First-principles data

NaBiS2 (space group R-3m)
functional: r2SCAN meta-GGA
remark: without LO-TO splitting
maximum zone-center phonon frequency (no LO-TO splitting): 257 cm-1

hexagonal LaCl3
functional: r²SCAN+rVV10
remark: without LO-TO splitting
maximum zone-center phonon frequency (no LO-TO splitting): 258 cm-1
observed: highest zone-centre phonon = 217 cm⁻¹ (Raman scattering)

BaRe2O8 (space group P-3m1)
functional: r2SCAN meta-GGA
remark: without LO-TO splitting
maximum zone-center phonon frequency (no LO-TO splitting): 1020 cm-1

KBaCoH6 (space group F-43m)
functional: r2SCAN meta-GGA
remark: without LO-TO splitting
maximum zone-center phonon frequency (no LO-TO splitting): 1777 cm-1

ZrCl3 (space group C2/m)
functional: r²SCAN+rVV10
remark: without LO-TO splitting
maximum zone-center phonon frequency (no LO-TO splitting): 349 cm-1

LuAuO2 (space group R-3m)
functional: r2SCAN meta-GGA
remark: without LO-TO splitting
maximum zone-center phonon frequency (no LO-TO splitting): 665 cm-1

RbBi2F7 (space group Pmmn)
functional: DFT (PBEsol)
remark: without LO-TO splitting
maximum zone-center phonon frequency (no LO-TO splitting): 426 cm-1

TiPN3 (space group Pmc2_1)
functional: r2SCAN meta-GGA
remark: without LO-TO splitting
maximum zone-center phonon frequency (no LO-TO splitting): 1186 cm-1

CsIO2F2 (space group Cmcm)
functional: r²SCAN+rVV10
remark: without LO-TO splitting
maximum zone-center phonon frequency (no LO-TO splitting): 853 cm-1

Cs6PtTe2 (space group P-62m)
functional: r²SCAN+rVV10
remark: without LO-TO splitting
maximum zone-center phonon frequency (no LO-TO splitting): 90 cm-1

TlCuThTe3 (space group Cmcm)
functional: DFT (PBEsol)
remark: without LO-TO splitting
maximum zone-center phonon frequency (no LO-TO splitting): 163 cm-1

CsBrF4 (space group Immm)
functional: r2SCAN meta-GGA
remark: without LO-TO splitting
maximum zone-center phonon frequency (no LO-TO splitting): 514 cm-1

Na3BO3 (space group Imm2)
functional: DFT (PBEsol)
remark: without LO-TO splitting
maximum zone-center phonon frequency (no LO-TO splitting): 1229 cm-1

KNaZn2P2 (space group Pmma)
functional: r²SCAN+rVV10
remark: without LO-TO splitting
maximum zone-center phonon frequency (no LO-TO splitting): 365 cm-1

InTeCl (space group Pm)
functional: r²SCAN+rVV10
remark: without LO-TO splitting
maximum zone-center phonon frequency (no LO-TO splitting): 335 cm-1

CsLaW2O8 (space group R-3)
functional: r2SCAN meta-GGA
remark: without LO-TO splitting
maximum zone-center phonon frequency (no LO-TO splitting): 979 cm-1

half-Heusler TiRhSb (space group F-43m)
functional: r2SCAN meta-GGA
remark: without LO-TO splitting
maximum zone-center phonon frequency (no LO-TO splitting): 230 cm-1

Tl3HgBr5 (space group P4/mmm)
functional: r²SCAN+rVV10
remark: without LO-TO splitting
maximum zone-center phonon frequency (no LO-TO splitting): 204 cm-1

RbBF4 (space group I4_1/amd)
functional: r²SCAN+rVV10
remark: without LO-TO splitting
maximum zone-center phonon frequency (no LO-TO splitting): 1072 cm-1

Rb2UTiO6 (space group P4mm)
functional: r2SCAN meta-GGA
remark: without LO-TO splitting
maximum zone-center phonon frequency (no LO-TO splitting): 807 cm-1

Rb2BaTa2O7 (space group I4/mmm)
functional: r2SCAN meta-GGA
remark: without LO-TO splitting
maximum zone-center phonon frequency (no LO-TO splitting): 807 cm-1

Cd(SeCN)2 (space group P2_1/c)
functional: r2SCAN meta-GGA
remark: without LO-TO splitting
maximum zone-center phonon frequency (no LO-TO splitting): 2182 cm-1

IrSi3P3 (space group Cm)
functional: r²SCAN+rVV10
remark: without LO-TO splitting
maximum zone-center phonon frequency (no LO-TO splitting): 553 cm-1

zabuyelite (Li2CO3) (space group C2/c)
functional: r2SCAN meta-GGA
remark: without LO-TO splitting
maximum zone-center phonon frequency (no LO-TO splitting): 1489 cm-1
observed: highest zone-centre phonon = 1468 cm⁻¹ (powder, ATR infrared spectroscopy)